Computed values

According to hybrid DFT (HSE06), orthorhombic Mo3 Nb4 Pt1 [Pmmm] (+1.5% biaxial strain in the (001) plane) has a calculated band gap Eg of 0.00 eV.
According to SCAN0, monoclinic ordered Mg0.75Zn0.25O [C2/m] has a calculated band gap Eg of 6.35 eV.
At the DFT (r2SCAN) level, tetragonal Bi1 Er2 N2 [I4/mmm] (on the lattice of Er2BiO2) shows a calculated band gap Eg of 0.00 eV.
At the hybrid DFT (HSE06) level, tetragonal O4 Si1 Ti1 [I4_1md] shows a calculated band gap Eg of 3.43 eV.
According to WC, cubic Hg1 Te1 [F-43m] (-1.2% biaxial strain in the (001) plane) has a calculated band gap Eg of 0.00 eV. When unstrained Hg1 Te1 (zincblende, F-43m) is measured, the band gap is 0.0 eV (298 K, zero-gap, direct).
According to r2SCAN+rVV10, trigonal Mo1 S5 Se1 Ti2 [P3m1] has a calculated band gap Eg of 0.00 eV.
According to HSE03, trigonal Ga2 Ni2 Sn1 [P-3m1] (-4.5% biaxial strain in the (0001) plane) has a calculated band gap Eg of 0.00 eV.
According to PBEsol+SOC, rhombohedral Cu1 O3 Si1 [R-3] has a calculated band gap Eg of 0.00 eV. As measured, Cu1 O3 Si1 (dehydrated dioptase, R-3) has a band gap of 3.52 eV (powder, 300 K, UV-VIS reflectance).